Computed values

[r²SCAN] BaAgO2 (Cmcm): formation energy = -1.58 eV per atom
[r2SCAN+rVV10] LiTlTe2 (I-42d): formation energy = -0.52 eV per atom
[r²SCAN] Ba8Ta7O24 (P3m1): formation energy = -3.22 eV per atom
[r2SCANh] YAg40Sb7S32 (Cm): formation energy = -0.26 eV per atom
[r²SCAN] higher manganese silicide Mn4Si7, ISPIN = 1: formation energy = -0.24 eV per atom [experiment: Mn4Si7 (tetragonal, P-4c2): formation enthalpy -73.7 kcal/mol, or -0.291 eV/atom (298 K)]
[r²SCAN] Ga7Al24WN32 (P1): formation energy = -1.31 eV per atom
[r2SCAN+rVV10] BaZnP2O7 (P-1): formation energy = -2.67 eV per atom
[r²SCAN] Zr4Ir2N (Fd-3m): formation energy = -1.20 eV per atom
[r²SCAN] Ba2LaO3 (Immm): formation energy = -2.87 eV per atom
[r2SCAN+rVV10] BaGa2Se4 (P4/nbm): formation energy = -1.27 eV per atom
[r²SCAN] Cu4FeSe4 (I-42m): formation energy = -0.27 eV per atom
[r²SCAN] LaCu2Si2 (I4/mmm): formation energy = -0.61 eV per atom
[r2SCAN+rVV10] ScZr2Sb (P42/mmc): formation energy = -0.50 eV per atom
[r2SCAN+rVV10] Hf2Zr3N4 (P-3m1): formation energy = -1.81 eV per atom
[r²SCAN] B33 ZrNi (Cmcm): formation energy = -0.46 eV per atom [experiment: formation enthalpy -101 kJ/mol (give or take 0.016, by direct synthesis calorimetry)]
[GGA-PBEsol] Hf3C2O (C2/m): formation energy = -1.58 eV per atom